DFT results

With PBEsol, we obtain for H₂Ta (Fm3̄m) (remark: without LO-TO splitting) an ω_max(Γ) of 1314 1/cm.
With PBEsol, we obtain for AgAlTe₂ (P3̄m1) ((0001) biaxial strain, ε = +3%) (remark: without LO-TO splitting) an ω_max(Γ) of 266 1/cm.
Calculations on Ag₂CdIn (Pmm2) with PBE (remark: without LO-TO splitting) yield an ω_max(Γ) of 148 1/cm.
Calculations on NiCl2 (R-3m) (on the lattice of NiBr2) with rev-vdW-DF2 (remark: without LO-TO splitting) yield an ω_max(Γ) of 236 1/cm.
Calculations on AlCuGa (Fmmm) with PET-MAD-S 1.6 (machine-learned potential) (remark: without LO-TO splitting) yield an ω_max(Γ) of 312 1/cm.
With SevenNet-l3i5 (machine-learned potential), we obtain for Ta2NbPS10 (Pmm2) (remark: without LO-TO splitting) an ω_max(Γ) of 391 1/cm.
With rigid-ion Morse (force field), we obtain for ZrGeSi2O8 (Cmm2) (remark: without LO-TO splitting) an ω_max(Γ) of 1025 1/cm.
With PBEsol, we obtain for GeSi (R3m) (under biaxial strain of +2.4% in the (0001) plane, other dimensions fixed) (remark: without LO-TO splitting) an ω_max(Γ) of 431 1/cm. In experiments on Si0.5Ge0.5 (diamond-type random alloy, Fd-3m), the highest zone-centre phonon is 490 cm⁻¹ (film, 300 K, Raman scattering).
Calculations on GeSi7 (Cm) with PET-MAD-S 1.6 (machine-learned potential) (remark: without LO-TO splitting) yield an ω_max(Γ) of 503 1/cm.
With PBE, we obtain for BeLa₂SSb₂ (P6̄m2) (remark: without LO-TO splitting) an ω_max(Γ) of 736 1/cm.
Calculations on B2 CoSi with PBEsol (remark: without LO-TO splitting) yield an ω_max(Γ) of 283 1/cm. Experiment gives CoSi (P213) a highest zone-centre phonon of 420 cm⁻¹ (single crystal, infrared reflectivity).
With PBEsol, we obtain for Bi₂O₂Se (I4/mmm) (remark: without LO-TO splitting) an ω_max(Γ) of 433 1/cm.
With PBEsol, we obtain for MoP (P-6m2) (remark: without LO-TO splitting) an ω_max(Γ) of 411 1/cm. When it is measured, the highest zone-centre phonon is 409 cm⁻¹ (single crystal, Raman at room temperature).
Calculations on MgO₆Sc₂Sn (Imm2) with SevenNet-l3i5+D3(BJ) (machine-learned potential) (remark: without LO-TO splitting) yield an ω_max(Γ) of 667 1/cm.
With PBE, we obtain for A15 Nb3Pt (Pm-3n) (at 8 GPa) (remark: without LO-TO splitting) an ω_max(Γ) of 281 1/cm.
With optB88-vdW, we obtain for NbMo2 (I4/mmm) (remark: without LO-TO splitting) an ω_max(Γ) of 254 1/cm.
Calculations on PdPtSi (F4̄3m) with PET-MAD-S 1.6 (machine-learned potential) (remark: without LO-TO splitting) yield an ω_max(Γ) of 313 1/cm.
With CHGNet 0.3.0 (machine-learned potential), we obtain for VNbO4 (P-421m) (remark: without LO-TO splitting) an ω_max(Γ) of 728 1/cm.
With PET-OMat-S+D3(BJ) (machine-learned potential), we obtain for Al8Se5S3 (P3m1) (remark: without LO-TO splitting) an ω_max(Γ) of 472 1/cm.
Calculations on Ta2CSi (Pmmn) with PET-MAD-S 1.6 (machine-learned potential) (remark: without LO-TO splitting) yield an ω_max(Γ) of 719 1/cm.
Calculations on Mg₂O₆SiZr (R3) with rigid-ion Morse (force field) (remark: without LO-TO splitting) yield an ω_max(Γ) of 839 1/cm.
With PET-OMat-S+D3(BJ) (machine-learned potential), we obtain for N₈Si₅Sn (Pm) (remark: without LO-TO splitting) an ω_max(Γ) of 1065 1/cm.
With PET-OMat-S (machine-learned potential), we obtain for CN₂Nb₃ (Amm2) (remark: without LO-TO splitting) an ω_max(Γ) of 700 1/cm.
With PET-OMat-S (machine-learned potential), we obtain for IrNiSi₂ (Pmn2₁) (remark: without LO-TO splitting) an ω_max(Γ) of 456 1/cm.
Calculations on Au₂GaLi₄Pb (R3m) with MACE-MPA-0 (machine-learned potential) (remark: without LO-TO splitting) yield an ω_max(Γ) of 343 1/cm.
Calculations on cubic double perovskite Ba₂NbO₆Y (uniaxial [111] strain of -1.5%) with MACE-MPA-0 (machine-learned potential) (remark: without LO-TO splitting) yield an ω_max(Γ) of 777 1/cm. Experimentally, unstrained Ba2NbO6Y (Fm-3m) has a highest zone-centre phonon of 806 cm⁻¹ (powder, Raman).
Calculations on Ga₂SeTe (R3m) (under biaxial strain of -2.25% in the (0001) plane, other dimensions fixed) with MACE-MPA-0+D3(BJ) (machine-learned potential) (remark: without LO-TO splitting) yield an ω_max(Γ) of 278 1/cm.
Calculations on AlN ((0001) biaxial strain, ε = -1.6%) with PBEsol+D3(BJ) (remark: without LO-TO splitting) yield an ω_max(Γ) of 744 1/cm. Experiment gives AlN (F-43m) a highest zone-centre phonon of 646 cm⁻¹ (film, infrared spectroscopic ellipsometry).
Calculations on YAlO3 (R-3c) (+2.25% biaxial strain in the (0001) plane) with PBEsol (remark: without LO-TO splitting) yield an ω_max(Γ) of 720 1/cm.
With MACE-MPA-0 (machine-learned potential), we obtain for AlGa₂InO₆ (Cm) (remark: without LO-TO splitting) an ω_max(Γ) of 706 1/cm.
Calculations on cinnabar-type HgTe (P = 0.5 GPa) with r2SCAN (remark: without LO-TO splitting) yield an ω_max(Γ) of 173 1/cm. In experiments on HgTe (zinc blende, F-43m), the highest zone-centre phonon is 116 cm⁻¹ (film, 1.5 K, resonant Raman scattering).
With LDA, we obtain for Mo₂Se₃Te (P3m1) (remark: without LO-TO splitting) an ω_max(Γ) of 348 1/cm.